First-principles data

According to r²SCAN+D4+SOC, LaZn₄ (I4/mmm, No. 139) (remark: doubtful: it includes the strain energy of another functional's geometry) has a ΔHf of -0.28 eV per atom. When LaZn4 (Cmcm) is measured, the formation enthalpy is -162 kJ/mol, or -0.3358 eV/atom (powder, 298 K, solution calorimetry in liquid tin).
According to GGA-PBEsol, MgSi₂ (R-3m, No. 166) has a compression modulus of 67 GPa.
At the PET-OMAD-S (machine-learned potential) level, TiGe₃O₈ (P-4m2, No. 115) (remark: doubtful: the cell and its end members may not have kept one structure) shows an alloy formation enthalpy from the Fd-3m parent compounds TiO₂ and GeO₂ of -27.21 meV/atom.
At the r²SCAN+rVV10 level, NiC₂N₂S₂ (P-1, No. 2) shows a highest Γ-point phonon frequency of the simulation cell of 2191 1/cm and a maximum site-projected spin moment of 1.483 μB. Experimentally, NiC2N2S2 (C2/m) has an ordered moment of 1.75 μB (for Ni, at 1.5 K, by neutron diffraction, on a powder).
At the rSCAN level, Hf₃CO₂ (I4/mmm, No. 139) shows a ΔHf of -2.04 eV per atom.
At the r²SCAN level, AgMnInS₃ (P1, No. 1) (+2% (001) biaxial strain) shows a magnetization M of 0.00 μ_B/atom.
At the SevenNet-l3i5 (machine-learned potential) level, Sc₂N (P-3m1, No. 164) shows an elastic tensor component C44 of 38.20 GPa and a VRH Poisson's ratio of 0.300.
According to DD-r²SCANH, Pb₄CdSTe₄ (R-3m, No. 166) (+0.8% (0001) biaxial strain) has a calculated smallest valence-to-conduction band gap at the same k-point of 1.126 eV.